PET-OMAD-S (machine-learned potential) gives a neutral silver-site vacancy ($\mathrm{V_{Ag}}$) (next to 2 Ag, 4 Cu, 2 Ni and 4 Sn) in Ag$_2$Cu$_3$NiSn$_2$ (Pm) (supercell size: 32 atoms, reference: pure elements) a formation energy of 0.34 eV.
Experiment gives Ba3SiS5 (Pnma) a volume of 27.44 Å³/atom (diffraction). SevenNet-0+D3(BJ) (machine-learned potential) predicts that Ba$_3$SiS$_5$ (P-43m) has a V/N of 31.0 Å³ per atom.
TASK gives the CoO (10-10) surface (P6$_3$mc) (11.7 Å thick) (remark: not the ground state) a maximum site-projected spin moment of 2.819 Bohr magnetons.
HSEsol predicts that the MnNi$_2$ (001) surface (I4$_1$/amd) (16.2 Å thick) has a calculated band gap of 0.00 eV.